DFT results

[PET-OMAD-S (machine-learned potential)] AlB3P4 [#44] (remark: doubtful: it includes the strain energy of another functional's geometry): heat of formation = 0.25 eV per atom
[r2SCAN+rVV10] NiAs-type BiRh: near-Fermi-level density of states (DOS, window half-width ≈ 0.2 eV) = 0.604 states/eV per atom, average electron speed at the Fermi level = 6.471 10⁵ m/s
[r2SCAN+D3(BJ)] Al3As2Sb [#119], +1.5% uniaxial strain along [001], other dimensions held (remark: doubtful): m_e* = 0.34 m_0
[PBE] Ba2Ge2Se3Te3 [Cm]: near-Fermi-level density of states (DOS, window half-width ≈ 0.2 eV) = 0.422 states/eV per atom
[LAK] AsInN2 [#115]: near-Fermi-level density of states (DOS, window half-width ≈ 0.2 eV) = 0.191 states/eV per atom, average electron speed at the Fermi level = 7.739 10⁵ m/s
[vdW-DF-cx] ordered LiCl0.8Br0.2 [#71], at 10 GPa: calculated minimum direct band gap = 6.286 eV
[B3LYP] O4SiTi [#3], +4.5% shear strain between [100] and [001]: calculated minimum direct band gap = 6.047 eV
[r2SCAN+rVV10] γ-GeTe, +2% biaxial strain in the (001) plane: length of lattice vector a = 12.25 Å, unit-cell edge length b = 4.268 Å, lattice parameter c = 4.252 Å, mass per unit volume = 5.981 g/cc, average nearest-neighbor distance ⟨d_NN⟩ = 2.814 Å, shortest Te–neighbor distance in the first coordination shell = 2.814 Å; vs measured: unstrained GeTe (rhombohedral, low-temperature, R3m): density 6.2 g/cm³ (experimental density)
[MACE-MPA-0 (machine-learned potential)] GaAlO3 [R3c]: total energy with respect to the R3 structure = -4.99 meV/atom
[SevenNet-l3i5 (machine-learned potential)] ordered Al0.25In0.75N [#215]: heat of formation = -0.28 eV per atom
[vdW-DF] cubic Laves phase Ir2Y, -1% biaxial strain in the (001) plane: near-Fermi-level density of states (DOS, window half-width ≈ 0.2 eV) = 0.557 states/eV per atom
[revPBE] InSbSeTe2, two-dimensional structure: m_e* = 0.33 m_0
[PBE] BrNZn2 [#62], +1.2% biaxial strain in the (100) plane: m_e* = 0.21 m_0
[PBE] Al4IrNi2Ru [#166]: near-Fermi-level density of states (DOS, window half-width ≈ 0.2 eV) = 0.547 states/eV per atom
[PBE] HfGeO4 [I-4m2] (remark: doubtful): harmonic average of the effective mass of holes over crystal directions = 3.972 m_0
[PBE] rock-salt FNa, +2% biaxial strain in the (111) plane, other dimensions held: average nearest-neighbor distance ⟨d_NN⟩ = 2.380 Å, shortest Na–neighbor distance in the first coordination shell = 2.380 Å, maximum distance from Na to its first-shell neighbors = 2.380 Å
[PBEsol] AlH3 [#58], -3% biaxial strain in the (010) plane: atomic volume = 9.1 Å^3/atom; vs measured: unstrained AlH3 (Pnnm): volume 9.52 Å³/atom (293 K, diffraction)
[HSE06@PBE] ordered Mg0.5Zn0.5SnO3 [#146], +3% biaxial strain in the (11-20) plane: calculated minimum direct band gap = 3.355 eV
[PBE+D3(BJ)] HfV4S5Se5 [P3m1], at 1 GPa: volumetric strain = -2.524 %
[PBEsol] Cr2Te3 [#163]: near-Fermi-level density of states (DOS, window half-width ≈ 0.4 eV) = 0.415 states/eV per atom, electron spin polarization in an energy window around E_F = 54.83 %, largest atomic spin magnetic moment = 3.056 μ_B; vs measured: ordered moment 2.1 μB (for Cr, neutron diffraction)
[PBEsol] B20 MnSi, +1.6% uniaxial strain along [111]: near-Fermi-level density of states (DOS, window half-width ≈ 0.2 eV) = 0.671 states/eV per atom, electron spin polarization in an energy window around E_F = -41.03 %, largest atomic spin magnetic moment = 1.016 μ_B, strain energy = 3.074 meV/atom, uniaxial normal stress (compression negative) = 5.834 GPa; vs measured: unstrained MnSi (cubic B20, P213): ordered moment 0.4 μB (for Mn, helimagnetic ordered state)
[PBEsol] ordered Hf0.5Ti0.5S2 [#115] (remark: doubtful: the gap is so narrow that the bands may be inverted): harmonic average of the effective mass of holes over crystal directions = 0.233 m_0
[r2SCAN] In [I4/mmm]: atomic volume = 26.3 Å^3/atom; vs measured: volume 25.49 Å³/atom (diffraction)
[PBEsol] ordered InP0.2As0.6Sb0.2 [#160]: heat of formation = -0.15 eV per atom
[PBE] HfPtS2Se2 [#6]: calculated VBM–CBM gap = 0.42 eV
[vdW-DF-C09] ordered Hf0.5Zr0.5N [#59]: atomic volume = 11.7 Å^3/atom
[HSE06] Ba2O6PbTi [#225]: calculated VBM–CBM gap = 2.97 eV
[WC] cubic perovskite CaSnO3 [Pm-3m] (remark: without LO-TO splitting): highest Γ-point phonon frequency = 754 cm^-1
[PBE] AlCa2O6Ta [#123] (remark: without LO-TO splitting): highest Γ-point phonon frequency = 790 cm^-1
[PBE] C3Cr2N3Zr4 [#99], spins ferromagnetic: atomic volume = 11.6 Å^3/atom
[HSE06@PBE] NaK3S2 [Fd-3m], on the lattice of NaAg3S2: calculated minimum direct band gap = 2.210 eV
[PBEsol] PPbS3, two-dimensional structure, +1% biaxial strain in its plane: CBM depth below vacuum = 4.47 eV